Comparing methods with experiment: volume

### AgBiCr2O8 (I-4)
| source | value | notes |
|---|---|---|
| expt. | 12.94 Å³/atom | diffraction |
| DFT (PBEsol) | 12.23 Å³/atom | calculated |
| DFT (PBE) | 12.96 Å³/atom | calculated |
| DFT (r2SCAN) | 12.45 Å³/atom | calculated |

### Tm5Co4Si14 (P21/c)
| source | value | notes |
|---|---|---|
| expt. | 15.85 Å³/atom | 293 K, diffraction |
| DFT (r2SCAN) | 15.67 Å³/atom | calculated |

### PbC2O4·2H2O (Pnma)
| source | value | notes |
|---|---|---|
| expt. | 10.96 Å³/atom | 296 K, diffraction |
| r²SCAN+rVV10 | 10.42 Å³/atom | calculated |

### β-VTeO4 (P21/c)
| source | value | notes |
|---|---|---|
| expt. | 12.78 Å³/atom | diffraction |
| r²SCAN+U | 13.55 Å³/atom | calculated |
| hybrid DFT (HSE06) | 14.19 Å³/atom | calculated |
| DFT (r2SCAN) | 13.52 Å³/atom | calculated |

### SnCN2H5I3 (Amm2)
| source | value | notes |
|---|---|---|
| expt. | 21.13 Å³/atom | 340 K, diffraction |
| PBEsol+D3 | 19.56 Å³/atom | calculated |
| DFT (LDA) | 19.46 Å³/atom | calculated |
| PET-MAD-S 1.6 (machine-learned potential) | 21.37 Å³/atom | calculated |

### RuTi (Pm-3m)
| source | value | notes |
|---|---|---|
| expt. | 14.47 Å³/atom | diffraction |
| expt. | 14.42 Å³/atom | diffraction |
| DFT (PBEsol) | 14.17 Å³/atom | calculated |
| DFT (LDA) | 13.79 Å³/atom | calculated |

### PbUO2(SeO3)2 (Pmc21)
| source | value | notes |
|---|---|---|
| expt. | 16.25 Å³/atom | 293 K, diffraction |
| DFT (r2SCAN) | 16.91 Å³/atom | calculated |
| r²SCANh | 16.94 Å³/atom | calculated |

### PrP3O9 (C2221)
| source | value | notes |
|---|---|---|
| expt. | 13.49 Å³/atom | diffraction |
| DFT (r2SCAN) | 13.72 Å³/atom | calculated |
| r²SCAN0 | 13.57 Å³/atom | calculated |

### YbSi3 (I4/mmm)
| source | value | notes |
|---|---|---|
| expt. | 17.10 Å³/atom | 293 K, diffraction |
| DFT (r2SCAN) | 17.01 Å³/atom | calculated |

### C2H10CrN2O4 (P212121)
| source | value | notes |
|---|---|---|
| expt. | 9.29 Å³/atom | 293 K, diffraction |
| r²SCAN+U+rVV10 | 8.81 Å³/atom | calculated |

### EuYbSi4N7 (P63mc)
| source | value | notes |
|---|---|---|
| expt. | 11.62 Å³/atom | 293 K, diffraction |
| DFT (r2SCAN) | 11.63 Å³/atom | calculated |

### CsRe6S8Br3 (P21/c)
| source | value | notes |
|---|---|---|
| expt. | 24.45 Å³/atom | 293 K, diffraction |
| DFT (r2SCAN) | 25.68 Å³/atom | calculated |